First-principles data

Calculations on KCoPdF6 in P2/m with r²SCAN+U yield an atomic volume of 14.7 Å³ per atom.

With DFT (r2SCAN), we obtain for tetragonal Mn1 Ni1 Si2 Sr2 in P4/nmm, tetragonal an atomic volume of 22.3 Å³ per atom.

With r²SCAN+rVV10, we obtain for hexagonal Cs1 Po1 in P-62m, hexagonal an atomic volume of 55.5 Å³ per atom.

With DFT (r2SCAN), we obtain for cubic Fe3 Ti1 in Fm-3m, cubic an atomic volume of 12.4 Å³ per atom.

Calculations on monoclinic FeNbO4 in P2/c, monoclinic with r²SCAN+rVV10 yield an atomic volume of 10.9 Å³ per atom. When it is measured, the volume is 10.82 Å³/atom (diffraction).

With r²SCAN+rVV10, we obtain for AgBO2 in I-42d an atomic volume of 9.1 Å³ per atom.

Calculations on Rb2Pt3O8 in C2/m with r²SCAN+rVV10 yield an atomic volume of 15.9 Å³ per atom.

With r²SCAN+rVV10, we obtain for rhombohedral H6 Mg1 O6 Si1 in R3, rhombohedral an atomic volume of 6.9 Å³ per atom.